## orthorhombic Na2S3 [Cmc21, no. 36]
r²SCAN results
remark: doubtful
hole mass (harmonic mean over directions): 1.588 m_e

## Sr5Ta2Nb2O15 [P-3m1]
SevenNet-l3i5+D3(BJ) (machine-learned potential) results
energy of formation: -3.02 eV/atom

## cubic PtInGa [F-43m, no. 216], Pb(Ga), 1 out of 8
PET-MAD-S 1.6 (machine-learned potential) results
substitution energy: 0.68 eV

## Sb4Se3Te3, two-dimensional (2D) nanosheet
LDA results
hole mass (harmonic mean over directions): 0.794 m_e

## orthorhombic Cs4PF [Pmn21, no. 31], (100) surface plane, t_film = 8.5 Å
GGA-PBEsol results
remark: doubtful
density of states within about 0.2 eV of the Fermi level: 0.429 states/eV per atom

## monoclinic Hf2TiS6 [C2/m, no. 12], two-dimensional (2D) nanosheet, 1-layer
WC results
remark: doubtful: it includes the strain energy of another functional's geometry
energy of formation: -1.51 eV/atom

## tetragonal Fe3Co2Al [P4/mmm, no. 123], (110) surface plane, t_film = 5.9 Å
GGA-PBEsol results
density of states within about 0.2 eV of the Fermi level: 0.962 states/eV per atom
spin polarisation near the Fermi level: -64.00 %
largest spin moment on one atom: 2.858 μB

## HfZr [P-6m2]
GGA-PBEsol results
density of states within about 0.2 eV of the Fermi level: 0.909 states/eV per atom
mean Fermi velocity: 3.044 10⁵ m/s

## tetragonal YSe [I4/mmm, no. 139], P(Se), (001)-oriented, in-plane biaxial strain of -2.4%, 1 of 16 sites doped
r²SCAN results
remark: doubtful: it includes the strain energy of another functional's geometry
substitution energy: -0.38 eV

## W2SSe3 [P3m1], neutral S-on-Se antisite (site 2 of 3), 24-atom cell, from the pure elements
rev-vdW-DF2 results
defect formation energy: -0.62 eV

## orthorhombic K2Na2Pb2P3N [Fmm2, no. 42]
GGA-PBEsol results
remark: doubtful: it includes the strain energy of another functional's geometry
energy of mixing from KNaPbN2 and KNaPbP2 in the P-4m2 structure: 13.71 meV/atom

## monoclinic ZrTiSe4 [P2/m, no. 10], Bi(Se) (next to 2 Ti and 1 Zr), 25% Bi doping, -1.5% biaxial strain in the (100) plane
PBE+D3(BJ) results
lattice constant a: 6.408 Å
lattice constant b: 3.559 Å
lattice constant c: 6.171 Å
mean distance from the doped site to its 3 nearest neighbours: 3.000 Å
change in volume per atom: 7.311 %

## hexagonal W2MoC3 [P-6m2, no. 187], V(C)[0] (next to 3 Mo and 3 W), 24-atom supercell
LAK results
density of states within about 0.4 eV of the Fermi level: 0.256 states/eV per atom

## tetragonal TlInSe2, V(Se)[0], 32-atom cell, chemical potentials of the pure elements
GGA-PBE results
defect formation energy: 2.00 eV

## BiSb3Se2S4, sheet
GGA-PBE results
ionization energy: 5.85 eV

## YLu3Ni4Sb4 [P-43m]
GGA-PBEsol results
energy of formation: -0.91 eV/atom

## tetragonal WSi2, V(W)[0], 27-atom supercell
GGA-PBEsol results
mean outward shift of the defect site's first shell of neighbours: -0.030 Å
largest shift of a host atom: 0.044 Å

## Cs2CdPbF6 [Fm-3m], neutral Cd vacancy, 40-atom cell
LDA results
theoretical widest gap near the Fermi level: 3.006 eV
theoretical gap between filled and empty levels: 0.000 eV

## hexagonal WS2 [P63/mmc, no. 194], two-dimensional (2D) nanosheet, 4-layer
PBE+D3(BJ) results
mean distance to the nearest neighbour: 2.408 Å
height between the outermost atoms: 21.41 Å
mean spacing of the layers: 6.087 Å

## Te [C2], Sb substituting for Te (site 2 of 2), under +1.5% of biaxial strain in the (11-20) plane, 1 in 24
LDA results
substitution energy: 0.12 eV

## HfSnO4 [P21/m]
GGA-PBEsol results
shortest distance between two atoms: 2.021 Å

## MgAl3 [Cmmm], Sn substituting for Mg, 1 in 8
PET-OMAD-S (machine-learned potential) results
substitution energy: 0.46 eV

## monoclinic TaNb3PN3 [Pm, no. 6]
AM05 results
remark: doubtful: the average over energy may be far from the value at the Fermi level itself, and can even change the other way
density of states within about 0.4 eV of the Fermi level: 0.159 states/eV per atom

## Fe [Im-3m], (001) surface, 13.8 Å film
GGA-PBEsol results
work function: 3.58 eV
measured: work function = 4.67 eV ((001) face)